Computed values

Q: What does HSEsol give for BeZn₃S₄ [P4̄3m, no. 215] (+1.6% strain along [001], no Poisson relaxation)?
A: The theoretical band gap is 3.78 eV.

Q: What does HSE give for CoAuSn4 [P4/mmm]?
A: The theoretical band gap is 0.00 eV.

Q: What does GLLB-SC give for Mg₂HgZn₅Se₈ [P3m1, no. 156] (uniaxial strain ε = +1.5% along [112̄0])?
A: The theoretical band gap is 1.37 eV.

Task: estimate the mBJ result for Sc₂S₂Se [Immm, no. 71] (uniaxial strain ε = +1% along [001]).
Answer: theoretical band gap 1.94 eV

Task: estimate the DD-RSH-CAM result for HgBeZn₂S₂Se₂ [P2, no. 3] (+1.5% [001]/[010] shear strain).
Answer: theoretical band gap 2.49 eV

Task: estimate the HSE06+D3(BJ) result for MgBiSbF₁₂ [P1, no. 1].
Answer: theoretical band gap 5.25 eV

Task: estimate the r²SCAN result for CuAu-I ordered InGaAs₂.
Answer: theoretical band gap 0.30 eV
As measured, Ga0.5In0.5As (alloy, F-43m) has a band gap of 0.81 eV.

Q: What does PBE0 give for Na4HgP2 [R-3m]?
A: The theoretical band gap is 2.25 eV.

Q: What does HSE give for wurtzite GaSb [P63mc]?
A: The theoretical band gap is 0.78 eV.
Experimentally, GaSb (P63mc) has a band gap of 0.84 eV (nanostructure, monochromated valence EELS onset).

Task: estimate the GGA-PBEsol result for In₂Ga₂Al₃As₇ [R3m, no. 160].
Answer: theoretical band gap 0.17 eV

Q: What does HSE give for Cu2InGaTe4 [I-42m] (+1.5% biaxial strain in the (001) plane)?
A: The theoretical band gap is 0.69 eV.
Experimentally, Cu2InGaTe4 (alloy, I-42d) has a band gap of 1.27 eV (film, optical absorption).

Task: estimate the LDA result for Cu₂AlGaTe₄ [I4̄, no. 82].
Answer: theoretical band gap 0.66 eV
As measured, Cu2AlGaTe4 (alloy, I-42d) has a band gap of 1.42 eV (nanostructure).

Task: estimate the LDA result for RbIn₄I₅ [I4/m, no. 87] (+2.25% biaxial strain parallel to (001), zero out-of-plane strain).
Answer: theoretical band gap 1.38 eV

Q: What does HISS give for BaInGeH [P3m1] (on the lattice of SrInGeH)?
A: The theoretical band gap is 1.06 eV.

Q: What does HSE give for TaNbMoNi [F4̄3m, no. 216] (using the TaNbMoRh cell parameters)?
A: The theoretical band gap is 0.00 eV.

Task: estimate the HISS result for HgGaAlS₃Se [P1, no. 1] (ε_biax = -1% in the (010) plane).
Answer: theoretical band gap 3.00 eV

Q: What does GGA-PBEsol give for Ge₄Sn₂S₄TeSe [Cm, no. 8]?
A: The theoretical band gap is 0.19 eV.

Task: estimate the PBE0 result for AgScPbO₄ [I4̄, no. 82].
Answer: theoretical band gap 2.99 eV

Task: estimate the SCAN result for TlRbHgTe [F-43m].
Answer: theoretical band gap 1.47 eV

Task: estimate the rSCAN result for Mg₃Y₃ZnSi₂ [P6̄2m, no. 189].
Answer: theoretical band gap 0.00 eV

Task: estimate the r²SCAN result for Ge₃Si₂C [I4̄m2, no. 119] (+1% biaxial strain parallel to (001), zero out-of-plane strain).
Answer: theoretical band gap 0.00 eV

Q: What does GW (G0W0@HSE06) give for LaBr₂Cl [Cmcm, no. 63]?
A: The theoretical band gap is 5.76 eV.

Task: estimate the r2SCAN0 result for Al₃As₂Bi [P3m1, no. 156].
Answer: theoretical band gap 1.53 eV

Task: estimate the GGA-PBEsol result for SrRuP [P4/nmm, no. 129] (ε_biax = -1.6% in the (001) plane).
Answer: theoretical band gap 0.00 eV

Q: What does LDA+SOC give for hafnium diantimonide [I4/mcm, no. 140]?
A: The theoretical band gap is 0.00 eV.

Task: estimate the HSE result for Pb2Sn4Te3Se3 [C2/m].
Answer: theoretical band gap 0.31 eV

Task: estimate the LDA result for TiIr2In [P4/mmm] (on the lattice of ScIr2In).
Answer: theoretical band gap 0.00 eV

Q: What does ωB97X give for NBrCl [P-1]?
A: The theoretical band gap is 8.21 eV.

Q: What does HSE give for In8N5P3 [P3m1]?
A: The theoretical band gap is 0.00 eV.

Q: What does GGA-PBEsol give for Ti2As [P4/nmm]?
A: The theoretical band gap is 0.00 eV.

Task: estimate the RS-DDH result for KLaGeF6 [P3].
Answer: theoretical band gap 8.08 eV

Q: What does vdW-DF give for Sc3PtNi2 [P4/mmm]?
A: The theoretical band gap is 0.00 eV.